First-principles data

cubic Mn₃V₂Si₃O₁₂ [Ia3̄d, no. 230] | harmonic phonons (r2SCAN+U, with PBEsol+U's Born charges) | lowest ω_opt(Γ) (r2SCAN+U, < 0 if imaginary): 84 cm⁻¹ | average phonon frequency (r2SCAN+U): 430 cm⁻¹ | phonon zero-point energy EZP from r2SCAN with a Hubbard U correction: 79.9 meV atom⁻¹ | maximum phonon frequency ω_max calculated with r²SCAN+U: 1008 cm⁻¹ | one-dimensional root-mean-square displacement of oxygen at 0 K from r2SCAN+U: 0.0549 Å | average force constant of oxygen (r²SCAN+U): 276 N/m
SrMgMn(PO4)2 [P-1] | harmonic phonons (r2SCAN+U, with PBEsol+U's Born charges) | lowest ω_opt(Γ) (r2SCAN+U, < 0 if imaginary): 54 cm⁻¹ | r2SCAN+U wavenumber of the highest optical mode at Γ excluding the non-analytical term: 1148 cm⁻¹ | lowest vibrational frequency among modes that double the unit cell (r2SCAN with Hubbard U, negative for an unstable mode): 18 cm⁻¹ | r2SCAN+U most negative phonon frequency (0 if no imaginary modes): 0 cm⁻¹ | maximum phonon frequency ω_max calculated with r²SCAN+U: 1162 cm⁻¹ | average phonon frequency (r2SCAN+U): 454 cm⁻¹
HfV2O6 [Pbcn], element: O | harmonic phonons (r2SCAN+U, with PBEsol+U's Born charges) | lowest ω_opt(Γ) (r2SCAN+U, < 0 if imaginary): 76 cm⁻¹ | r2SCAN+U wavenumber of the highest optical mode at Γ excluding the non-analytical term: 824 cm⁻¹ | lowest vibrational frequency among modes that double the unit cell (r2SCAN with Hubbard U, negative for an unstable mode): 46 cm⁻¹ | r2SCAN+U most negative phonon frequency (0 if no imaginary modes): 0 cm⁻¹ | maximum phonon frequency ω_max calculated with r²SCAN+U: 825 cm⁻¹ | average phonon frequency (r2SCAN+U): 391 cm⁻¹
α-manganese molybdate | harmonic phonons (r2SCAN+U, with PBEsol+U's Born charges) | lowest ω_opt(Γ) (r2SCAN+U, < 0 if imaginary): 19 cm⁻¹ | r2SCAN+U wavenumber of the highest optical mode at Γ excluding the non-analytical term: 951 cm⁻¹ | lowest vibrational frequency among modes that double the unit cell (r2SCAN with Hubbard U, negative for an unstable mode): -39 cm⁻¹ | r2SCAN+U most negative phonon frequency (0 if no imaginary modes): -39 cm⁻¹ | maximum phonon frequency ω_max calculated with r²SCAN+U: 986 cm⁻¹ [measured: highest zone-centre phonon 944 cm⁻¹ (powder, Raman spectroscopy)]
VO [Pmmn], element: O | harmonic phonons (r2SCAN+U, with PBEsol+U's Born charges) | lowest ω_opt(Γ) (r2SCAN+U, < 0 if imaginary): 197 cm⁻¹ | r2SCAN+U wavenumber of the highest optical mode at Γ excluding the non-analytical term: 472 cm⁻¹ | lowest vibrational frequency among modes that double the unit cell (r2SCAN with Hubbard U, negative for an unstable mode): 137 cm⁻¹ | r2SCAN+U most negative phonon frequency (0 if no imaginary modes): 0 cm⁻¹ | maximum phonon frequency ω_max calculated with r²SCAN+U: 613 cm⁻¹ | average phonon frequency (r2SCAN+U): 347 cm⁻¹
LaNiB3O7 [Cmme] | harmonic phonons (r2SCAN+U, with PBEsol+U's Born charges) | lowest ω_opt(Γ) (r2SCAN+U, < 0 if imaginary): 84 cm⁻¹ | r2SCAN+U wavenumber of the highest optical mode at Γ excluding the non-analytical term: 1170 cm⁻¹ | lowest vibrational frequency among modes that double the unit cell (r2SCAN with Hubbard U, negative for an unstable mode): 75 cm⁻¹ | r2SCAN+U most negative phonon frequency (0 if no imaginary modes): 0 cm⁻¹ | maximum phonon frequency ω_max calculated with r²SCAN+U: 1343 cm⁻¹ | average phonon frequency (r2SCAN+U): 566 cm⁻¹
rhombohedral CuNbO₃ (copper niobium oxide) [R3c, no. 161] | r2SCAN+U, harmonic | lowest ω_opt(Γ) (r2SCAN+U, < 0 if imaginary): 71 cm⁻¹ | r2SCAN+U wavenumber of the highest optical mode at Γ excluding the non-analytical term: 840 cm⁻¹ | lowest vibrational frequency among modes that double the unit cell (r2SCAN with Hubbard U, negative for an unstable mode): 46 cm⁻¹ | r2SCAN+U most negative phonon frequency (0 if no imaginary modes): 0 cm⁻¹ | maximum phonon frequency ω_max calculated with r²SCAN+U: 840 cm⁻¹ | average phonon frequency (r2SCAN+U): 310 cm⁻¹
tetragonal spinel copper chromite | r2SCAN+U, harmonic | lowest ω_opt(Γ) (r2SCAN+U, < 0 if imaginary): 50 cm⁻¹ | r2SCAN+U wavenumber of the highest optical mode at Γ excluding the non-analytical term: 646 cm⁻¹ | lowest vibrational frequency among modes that double the unit cell (r2SCAN with Hubbard U, negative for an unstable mode): 50 cm⁻¹ | r2SCAN+U most negative phonon frequency (0 if no imaginary modes): 0 cm⁻¹ | maximum phonon frequency ω_max calculated with r²SCAN+U: 648 cm⁻¹ | average phonon frequency (r2SCAN+U): 392 cm⁻¹